DFT results

Q: What does PBEsol+D3 give for 14H-SiC (at 2.5 GPa)?
A: The computed minimum direct band gap is 2.867 eV.
When SiC (3C, F-43m) at ambient pressure is measured, the smallest direct gap is 6.0 eV (298 K).

Task: estimate the r²SCAN result for alpha-Na2CO3 (biaxially strained by +4.5% in the (0001) plane, cell otherwise fixed).
Answer: computed minimum direct band gap 3.622 eV

Q: What does GLLB-SC give for ordered Ge0.5Si2.5N4 (space group #6)?
A: The computed minimum direct band gap is 6.661 eV.

Q: What does r²SCAN give for ordered In0.25Al0.25Ga0.5As0.5Sb0.5 (space group #6)?
A: The computed minimum direct band gap is 0.323 eV.

Task: estimate the PBEsol result for LiInO2 (space group #65).
Answer: computed minimum direct band gap 1.322 eV

Task: estimate the r²SCAN result for A-La2O3.
Answer: computed minimum direct band gap 4.339 eV
In the lab, La2O3 (C-form, Ia-3) shows an optical gap of 5.6 eV (film, onset of strong absorption, UV absorption edge).

Task: estimate the PBEsol result for Ga5AlN6 (space group #157).
Answer: computed minimum direct band gap 2.041 eV

Task: estimate the PBE0 result for NaY2CuS4 (space group Cmcm) (-0.75% uniaxial strain along [001]).
Answer: computed minimum direct band gap 2.667 eV

Task: estimate the PBE result for ordered Ge0.3Si0.7 (space group #8) (-1.2% [100] uniaxial strain).
Answer: computed minimum direct band gap 0.720 eV

Q: What does MS2 give for ordered SrHf0.5Zr0.5O3 (space group #123)?
A: The computed minimum direct band gap is 4.120 eV.

Task: estimate the PBE+D3 result for LaLuO3 (space group #12) (+1.5% [010] uniaxial strain).
Answer: computed minimum direct band gap 4.046 eV
In experiments on LaLuO3 (Pnma), the optical gap is 5.6 eV (at an unstated temperature, on a single crystal).

Task: estimate the HSE06@PBE result for ordered Cd0.75Hg0.25S (space group #156).
Answer: computed minimum direct band gap 1.462 eV

Task: estimate the HSE06 result for monoclinic Ag3VO4 (biaxially strained by -2.25% in the (001) plane, cell otherwise fixed).
Answer: computed minimum direct band gap 2.392 eV

Task: estimate the HSE06 result for ordered PbS0.5Se0.5 (space group #160).
Answer: computed minimum direct band gap 1.642 eV
Experiment gives PbS0.5Se0.5 (alloy, Fm-3m) a band gap of 0.33 eV (300 K).

Q: What does rev-vdW-DF2 give for Ag2PbSbI (space group P3m1) (on the lattice of Ag2PbAsI)?
A: The computed minimum direct band gap is 0.676 eV.

Q: What does PBE0@PBE give for ordered In0.25Ga0.75N (space group #156)?
A: The computed minimum direct band gap is 2.509 eV.
As measured, In0.25Ga0.75N (alloy, P63mc) has a band gap of 2.55 eV (film, 105 nm, 295 K, optical transmission).

Task: estimate the HSE06@PBE result for an ultrathin sheet of ordered Mo0.25W0.75S0.5Se1.5 (under an in-plane biaxial strain of +2%).
Answer: computed minimum direct band gap 1.911 eV

Q: What does HSE06@PBE give for In2O3 (space group R-3c) (at 15 GPa)?
A: The computed minimum direct band gap is 3.199 eV.
Measurements on In2O3 (Ia-3) at ambient pressure find a band gap of 2.7 eV.

Task: estimate the HSE06@PBE result for B2NP (space group #160) (biaxial ε_∥ = +2%, (0001) plane).
Answer: computed minimum direct band gap 2.171 eV

Q: What does HSE03 give for InGaZnO4 (space group R3m) (-0.75% biaxial strain in the (0001) plane)?
A: The computed minimum direct band gap is 2.567 eV.
When unstrained InGaZnO4 (R-3m) is measured, the band gap is 3.27 eV (powder, optical gap).

Q: What does GW (G0W0 from PBE) give for NaHF2 (space group R-3m) (-3.6% uniaxial strain along [0001])?
A: The computed minimum direct band gap is 11.32 eV.

Task: estimate the rSCAN result for perovskite-type RbNbO3 (space group Amm2).
Answer: computed minimum direct band gap 3.629 eV

Task: estimate the HSE06@PBE result for wurtzite AlSb (space group P63mc) (+2.25% shear strain between [11-20] and [0001]).
Answer: computed minimum direct band gap 1.567 eV
Experiment gives unstrained AlSb (F-43m) a smallest direct gap of 2.22 eV (300 K, optical).

Q: What does r²SCAN give for orthorhombic tridymite (SiO2) (space group #20)?
A: The computed minimum direct band gap is 6.234 eV.
As measured, SiO2 (P42/mnm) has an optical gap of 8.75 eV (single crystal, 290 K, optical absorption threshold).

Q: What does PBEsol give for ScGa2AlN4 (space group P-42m) (-0.5% biaxial strain in the (001) plane)?
A: The computed minimum direct band gap is 2.903 eV.

Q: What does PBEsol give for CaAl2ZrO6 (space group #155)?
A: The computed minimum direct band gap is 3.747 eV.

Q: What does LDA give for rock salt YN (remark: doubtful: the gap is so narrow that the bands may be crossed or inverted)?
A: The computed minimum direct band gap is 0.374 eV.
In experiments on it, the smallest direct gap is 1.45 eV (powder, optical absorption edge).

Task: estimate the r2SCANh result for GeMoN2F4 (space group #38).
Answer: computed minimum direct band gap 3.753 eV

Q: What does HSE06@PBE give for ordered AlSe0.5S0.5 (space group #31)?
A: The computed minimum direct band gap is 2.576 eV.

Q: What does HSE06@PBE give for w-BN (space group #186)?
A: The computed minimum direct band gap is 9.943 eV.
Experimentally, BN (hexagonal (layered), P63/mmc) has a smallest direct gap of 6.42 eV (film, 300 K, photocurrent excitation spectroscopy).

Task: estimate the optB88-vdW result for HfSnS4 (space group #164) (+1.6% [11-20] uniaxial strain).
Answer: computed minimum direct band gap 1.650 eV

Task: estimate the PBEsol result for Al2Se3 (space group #169).
Answer: computed minimum direct band gap 2.401 eV
In the lab, Al2Se3 (defect wurtzite, P63mc) shows a band gap of 3.1 eV (300 K).